First-principles data

According to SevenNet-0+D3(BJ) (machine-learned potential), C₄H₁₆B₅NO₁₁ in No. 1 has an average volume per atom of 9.3 Å3/atom. In experiments on it, the volume is 9.50 Å³/atom (120 K, diffraction).